Calculated properties

- Be3Zn5S7Se (P3m1, no. 156): PET-MAD-S 1.6 (machine-learned potential) formation enthalpy -1.03 eV atom⁻¹
- LaTi2Ge4 (I4/mmm, no. 139): DFT-PBEsol (remark: without LO-TO splitting) highest Γ-point phonon frequency 282 cm^-1
- Al4P2AsSb (Pmm2, no. 25): DFT-PBEsol compression modulus 73 GPa
- VFe (P2_1/m, no. 11): DFT-PBEsol (remark: not the ground state) volume per atom 11.5 Å^3/atom; vs experimental value: VFe (Pm-3m): volume = 12.32 Å³/atom (diffraction)
- Hf2Zr2O (P4/mmm, no. 123): DFT-PBEsol DOS within ~0.2 eV of EF 0.690 states/eV per atom, isotropic shear modulus μ (Hill approximation) 73.86 GPa, VRH-averaged elastic modulus E 188.6 GPa, single-crystal elastic constant C11 213.9 GPa, single-crystal elastic constant C12 110.4 GPa, single-crystal elastic constant C13 99.27 GPa
- Y2SnS (R-3m, no. 166), at the lattice parameters of Y2GeS: DFT-PBEsol lowest q = 0 optical phonon frequency ν_opt (minus sign if imaginary) 146.8 cm^-1
- Ca3LaCd4Si4 (C2/m, no. 12): DFT-r2SCAN ρ 4.759 g/cc, average nearest-neighbor distance ⟨dNN⟩ 2.812 Å, unit-cell parameter a 18.12 Å, unit-cell parameter b 4.496 Å, lattice parameter c 7.768 Å, conventional-cell β 115.1 deg
- Mo2Ag2Cu (I4mm, no. 107), at a pressure of 12 GPa: DFT-PBEsol lowest q = 0 optical phonon frequency ν_opt (minus sign if imaginary) 93.76 cm^-1